Within PBEsol, orthorhombic ordered Ba₀.₇₅Sr₀.₂₅O₂ in Immm is found to have a static k value of 18.9.
Within r2SCAN, tetragonal Ti-W-Au compound Ti₃WAu₂ in P4/mmm is found to have an E_form of -0.33 eV per atom.
Within r2SCAN+rVV10, B2 MnPd (-2% biaxial strain in the (110) plane) (remark: not the ground state) is found to have a total magnetic moment per atom of 2.28 μ_B/atom.
Within PBEsol, tetragonal Zr-In-Zn compound Zr₂InZn in P4/mmm is found to have an electron-phonon resistivity at 300 K of 32.4 μΩ-cm.
tetragonal Sc-Co-Ir-Sn compound Sc₃CoIrSn in I4/mmm was studied in PBEsol, where its total magnetic moment per atom equals 0.05 μ_B/atom.
tetragonal La-Ta-Ir compound LaTa₂Ir₂ in I4/mmm was studied in HSE06, where its elastic constant C33 equals 208.0 GPa, its elastic constant C44 equals 54.09 GPa, its isotropic Poisson ratio (VRH) equals 0.330, its polycrystalline longitudinal elastic wave velocity v_l equals 4.223 km/s, its transverse acoustic velocity v_T in polycrystalline form equals 2.126 km/s and its Debye temperature from elastic constants equals 256.8 K.
Within BEEF-vdW, orthorhombic Sr-Ni-Zn compound SrNi₂Zn₂ in Fmmm is found to have an atomic volume of 18.4 Å3/atom.
orthorhombic La-Zn-In compound LaZn₄In in Cmmm was studied in PBEsol, where its wavenumber of the lowest-lying optical phonon at the Brillouin zone centre (negative if imaginary) equals 56.86 cm-1, its electron-phonon coupling strength λ equals 0.311 and its average distance an electron travels between collisions at 300 K equals 11.48 nm.
Within r2SCAN, rhombohedral GaAl₂BP₄ in R3m (-1.2% biaxial strain in the (0001) plane) is found to have a strain perpendicular to the (0001) plane of 0.532 %.
rhombohedral ordered Cd₀.₂Zn₀.₈S₀.₈Te₀.₂ in R3m was studied in HSE06, where its theoretical band gap E_g equals 1.05 eV.
Within SevenNet-l3i5+D3(BJ) (machine-learned potential), monoclinic ordered BiSeBr₀.₅Cl₀.₅ in Pm is found to have an atomic volume of 29.9 Å3/atom.
tetragonal Zr-Sc-Ag compound ZrScAg₈ in P4/m was studied in r2SCAN, where its average DOS within approximately ±0.4 eV of the Fermi level equals 0.271 states/eV per atom, its highest Gamma-point phonon wavenumber of the calculated cell equals 212.9 cm-1 and its ΔE_mix vs. I4/m ZrAg₄ and I4/m ScAg₄ equals -9.116 meV atom⁻¹.
As measured, TiS3 (P21/m) has a volume of 18.12 Å³/atom (293 K, diffraction). Within rVV10, monoclinic titanium sulfide TiS₃ in P2₁/m is found to have an atomic volume of 19.1 Å3/atom.
Within WC, trigonal strontium zinc germanide SrZn₂Ge₂ in P3̄m1 (on the lattice of SrSn2Ge2) is found to have an average DOS within approximately ±0.2 eV of the Fermi level of 0.650 states/eV per atom.
orthorhombic Si₆Sn₂CGe₃ in Fmm2 was studied in r2SCAN, where its density equals 4.058 g cm⁻³, its mean NN distance equals 2.246 Å, its a equals 9.384 Å, its lattice parameter b equals 11.75 Å, its lattice constant c equals 9.439 Å and its mean C–neighbor distance (4 nearest neighbors) equals 1.998 Å.
rhombohedral ordered NiSe₀.₂₅Te₀.₇₅ in R3m was studied in HSE06, where its average DOS within approximately ±0.2 eV of the Fermi level equals 0.514 states/eV per atom.
Measurements on AlAsO4 (low-quartz type, P3121) find a bulk modulus of 36 GPa (single crystal, single-crystal X-ray diffraction in diamond-anvil cell). cubic AlAsO₄ in F4̄3m was studied in PBEsol, where its compression modulus equals 108 GPa.
orthorhombic scandium hafnium nitride Sc₂HfN in Immm (-1.2% biaxial strain in the (001) plane) was studied in PBEsol (remark: without LO-TO splitting), where its highest phonon wavenumber at q = 0 (without LO–TO splitting) equals 535 cm-1.
Within SCAN, orthorhombic BeZn₃Se₂Te₂ in Pmm2 is found to have a theoretical lowest direct bandgap of 1.741 eV.
Within GFN1-xTB (tight binding), rhombohedral ordered Ga₀.₆Al₀.₄As₀.₈Sb₀.₂ in R3m is found to have a Hill shear modulus of 24.11 GPa, a VRH-averaged elastic modulus E of 63.69 GPa, an elastic constant C11 of 94.53 GPa, an elastic constant C12 of 46.69 GPa, an elastic constant C13 of 35.42 GPa and an elastic constant C33 of 108.3 GPa.
Within HSE06, rhombohedral CaGeIn₄Se₈ in R3m is found to have an E_form of -0.71 eV per atom.
Within r2SCAN+rVV10, trigonal HfZr₂S₃Se₃ in P3m1 is found to have a theoretical lowest direct bandgap of 1.536 eV.
Within AM05, InGaSbAs in Pmc21 (remark: doubtful: it includes the strain energy of another functional's geometry) is found to have an E_form of -0.14 eV per atom.
Within r2SCAN, orthorhombic SnS in Pnma (-1.5% uniaxial strain along [010]) is found to have a wavenumber of the lowest-lying optical phonon at the Brillouin zone centre (negative if imaginary) of 37.64 cm-1.
Within PET-MAD-S 1.6 (machine-learned potential), tetragonal Ga₄BP₅ in I4̄ is found to have a compression modulus of 91 GPa.
cubic Hf-Ru-Zn compound Hf₂RuZn in Fm3̄m was studied in r2SCAN (remark: without LO-TO splitting), where its highest phonon wavenumber at q = 0 (without LO–TO splitting) equals 178 cm-1.
Within WC, BaCa2PSb in P4mm (remark: doubtful: it includes the strain energy of another functional's geometry) is found to have an E_form of -1.04 eV per atom.
cubic sodium lead iridium hydride NaPbIrH₆ in F4̄3m was studied in SevenNet-0 (machine-learned potential), where its elastic constant C11 equals 58.85 GPa, its elastic constant C12 equals 32.50 GPa and its elastic constant C44 equals -0.45 GPa.
tetragonal yttrium cobalt germanide YCo₂Ge₂ in I4/mmm (-3% biaxial strain in the (001) plane) was studied in HSE06, where its atomic volume equals 14.9 Å3/atom.
Within optB88-vdW, Ga2NP in R3m is found to have an average DOS within approximately ±0.2 eV of the Fermi level of 0.081 states/eV per atom.
Within TASK, tetragonal SrGeSSe in P4/mmm is found to have a theoretical lowest direct bandgap of 1.070 eV.
Within r2SCAN, orthorhombic ordered Ba₀.₅Sr₀.₅Mg₂InGa in Amm2 (remark: without LO-TO splitting) is found to have a highest phonon wavenumber at q = 0 (without LO–TO splitting) of 230 cm-1.